DFT results

[HSE06@PBE] α-boron (R-3m): calculated widest gap in the density of states around E_F = 2.062 eV, calculated highest occupied to lowest unoccupied eigenvalue gap = 2.062 eV [expt.: B (phase not stated): band gap = 1.5 eV (0 K)]
[DFT-PBE] ordered Ge0.25Si0.75O2 (C2/m), neutral vacancy on the Si sublattice (VSi) (site 1 of 2), 36-atom cell: average outward relaxation of the first-neighbor shell around the defect = 0.138 Å, max. displacement of host atoms = 0.221 Å
[AM05] Mg3In2SiO8 (P1), neutral vacancy on the O sublattice (VO) (site 6 of 8), 28-atom cell: calculated widest gap in the density of states around E_F = 1.349 eV, calculated highest occupied to lowest unoccupied eigenvalue gap = 1.349 eV
[HSE06@PBE] orthorhombic thallium(I) fluoride (Pbcm), free-standing 2D crystal, 1 layer: calculated smallest direct gap = 4.609 eV
[DFT-r2SCAN] TiV3Al2C2 (P3m1), neutral Al on the vanadium site (Al_V) (site 1 of 3), 32-atom cell: D(E) averaged from about 0.4 eV below to about 0.4 eV above E_F = 0.471 states/eV per atom
[DFT-PBEsol] PdSe2 (Pa-3), (110) surface, 6.7 Å film: workfunction = 5.00 eV [expt.: PdSe2 (puckered pentagonal layered, Pbca): work function = 4.88 eV (film, 20 layers, Kelvin probe force microscopy)]
[PET-MAD-S 1.6+D3(BJ) (machine-learned potential)] rock-salt calcium sulphide: G_VRH = 42.71 GPa, VRH-averaged elastic modulus E = 104.3 GPa, single-crystal elastic constant C11 = 142.3 GPa, single-crystal elastic constant C12 = 22.52 GPa, single-crystal elastic constant C44 = 33.96 GPa, VRH Poisson's ratio = 0.222
[DFT (LDA)] (010) Hg3Zn2SeTe4 surface (Cm), 4.5 Å film: calculated smallest direct gap = 1.642 eV